Sr2Co(BO3)2 (C2/m): theory against experiment

Band gap. Calculations give 0.00 eV with PBEsol+SOC, 4.56 eV with hybrid DFT (HSE06), 0.28 eV with WC, 3.91 eV with PBEsol+DMFT, 1.20 eV with OFR2, 3.54 eV with r2SCAN+U, 0.40 eV with vdW-DF, 4.46 eV with GW (G₀W₀@r2SCAN), 1.13 eV with TPSS, 0.17 eV with DFT (PBEsol), 1.58 eV with DFT (r2SCAN) and 0.66 eV with BEEF-vdW. In the lab it is 3.5 eV (powder, UV-vis diffuse reflectance).